orthorhombic Cd₂MgSTe₂ (space group Imm2) was studied in LAK, where its calculated energy gap equals 1.6 eV.
Within HSE06, L11 PtCu (+1.5% biaxial strain in the (11-20) plane) is found to have a calculated energy gap of 0.0 eV.
monoclinic RbSnH₂ (space group C2) (on the lattice of RbGeH2) was studied in BEEF-vdW, where its calculated energy gap equals 1.9 eV.
cubic inverse perovskite Sr₃SiO was studied in BEEF-vdW, where its calculated energy gap equals 0.0 eV. In the lab, Sr3SiO (Pnma) shows an optical gap of 0.84 eV (from a Tauc plot for a direct gap, at room temperature, by diffuse reflectance, on a pressed powder).
Within optB86b-vdW, B6AsP3Sb2 (space group P1) is found to have a calculated energy gap of 0.7 eV.
Nb2NiAl8 (space group P4/mmm) was studied in HSEsol, where its calculated energy gap equals 0.0 eV.
Within HSE06, rhombohedral SrPtCuZn (space group R3m) (+0.8% uniaxial strain along [1-100]) is found to have a calculated energy gap of 0.0 eV.
Within optB88-vdW, tetragonal SrAuCuSi₂ (space group I4̄m2) is found to have a calculated energy gap of 0.0 eV.